HgIn in R-3m, #166, +1.2% biaxial strain in the (0001) plane
functional: r2SCAN
remark: doubtful: the k-mesh, or the interpolation on it, may be too coarse
a: 3.732 Å
lattice constant c: 12.90 Å
ρ: 10.09 g/cm³
average nearest-neighbor distance: 3.044 Å
d_min(Hg–first shell): 3.044 Å
d_max from Hg to its first coordination shell: 3.044 Å
experiment: unstrained HgIn (R-3m): a = 3.572, c = 13.168 Å (diffraction)